How well do first-principles methods describe KPrO2 (R-3m)?

### Volume
| source | value | notes |
|---|---|---|
| hybrid DFT (HSE06) | 18.18 Å³/atom | calculated |
| DFT-PBEsol | 17.05 Å³/atom | calculated |
| MACE-MPA-0 (machine-learned potential) | 18.72 Å³/atom | calculated |
| MS-PBEl | 18.07 Å³/atom | calculated |
| DFT (r2SCAN) | 18.11 Å³/atom | calculated |
| r2SCAN+rVV10 | 17.88 Å³/atom | calculated |
| lab | 17.83 Å³/atom | diffraction |

### Lattice constant c
| source | value | notes |
|---|---|---|
| DFT-PBEsol | 18.49 Å | calculated |
| lab | 18.65 Å | diffraction |

### Lattice constant a
| source | value | notes |
|---|---|---|
| DFT-PBEsol | 3.574 Å | calculated |
| lab | 3.64 Å | α-NaFeO2 type |